Computed values

GGA-PBE gives the Si_Al defect in ScAlN2 (space group R-3m, rhombohedral) (1 in every 7 substituted) an a of 3.035 Å, a c of 14.85 Å, a mean dopant-site bond length (CN = 6) of 2.003 Å and a lattice volume change on a per-atom basis of -1.267 %.
GFN1-xTB (tight binding) predicts that B6PN5 (space group P31m) has a mean atomic volume of 6.8 Å^3/atom.
GGA-PBE gives InMo7 (space group Im-3m, cubic) a density of 10.00 g/cm³, a ⟨dNN⟩ of 2.768 Å, an a of 6.392 Å, a mean Mo–neighbor distance (8 nearest neighbors) of 2.768 Å and a mean In–neighbor distance (8 nearest neighbors) of 2.768 Å.
MACE-MPA-0 (machine-learned potential) gives TaNbW3 (space group I4mm, tetragonal) a second-order elastic constant C44 of 85.65 GPa.
Measurements on PbI2 (P63mc) find an optical gap of 2.58 eV (nanostructure, 3 layers, 3 nm, 4 K, exciton photoluminescence peak wavelength). PBE0@PBE gives a sheet of 4H-PbI2 (space group P63mc) (3 layers) a calculated minimum direct energy gap of 3.757 eV.
GGA-PBE predicts that the C_i× defect in Ti3CN2 (space group P-3m1, trigonal) (24-atom cell, chemical potentials of the pure elements) (remark: doubtful: it includes the strain energy of another functional's geometry) has a formation energy E_f of 6.20 eV.
GGA-PBEsol gives the (100) IrCo6 surface (space group C2/m, monoclinic) (8.2 Å thin film) a D(E) averaged from about 0.2 eV below to about 0.2 eV above EF of 1.113 states/eV per atom, a near-EF spin polarization of -57.54 % and a highest spin moment of any atom of 1.754 μ_B.
GGA-PBE gives the (10-10) wurtzite AlP surface (space group P63mc, hexagonal) (10.1 Å thin film) an electron affinity χ of 3.86 eV.
MACE-MPA-0 (machine-learned potential) predicts that a sheet of MoW3Se2Te6 has an enthalpy of mixing from the two-dimensional end members W2SeTe3 and Mo2SeTe3 of the same structure type of 6.073 meV per atom.
Experimentally, BeO (P63mc) has an electron affinity of 1.5 eV. HSE06@PBE predicts that the (10-10) wurtzite BeO surface (space group P63mc, hexagonal) (9.3 Å thin film) has an electron affinity χ of 1.10 eV.
SCAN predicts that the Bi_Ge defect in GeSiO4 (space group I41md, tetragonal) (1 in every 6 substituted) (remark: doubtful) has a total magnetization of the cell of 0.500 μ_B and a highest spin moment of any atom of 0.154 μ_B.
r²SCAN+rVV10 gives a sheet of SnGeS2Se2 (space group Pm) (2 layers) a calculated band gap of 0.44 eV.
rSCAN predicts that a sheet of HfSnS4 (space group C2/m, monoclinic) (2L) has an electron affinity χ of 6.30 eV.
HSE06 hybrid DFT gives the (100) HfTiO4 surface (space group I-4m2, tetragonal) (3.9 Å thin film) an electron affinity χ of 2.89 eV.
MACE-MPA-0+D3(BJ) (machine-learned potential) gives InAlO3 (space group R32, rhombohedral) a second-order elastic constant C44 of 84.21 GPa, a maximum zone-centre vibrational frequency of the computational cell of 671.9 cm⁻¹, a VRH Poisson's ratio of 0.300, a longitudinal sound speed in the polycrystalline material of 7.283 km/s, an isotropic aggregate VS of 3.892 km/s and a θD from the mean sound velocity of 588.3 K.
GGA-PBEsol predicts that the (001) epsilon-FeSi surface (space group P213, cubic) (4.4 Å thin film) (remark: doubtful) has a surface formation energy of 2.71 J/m².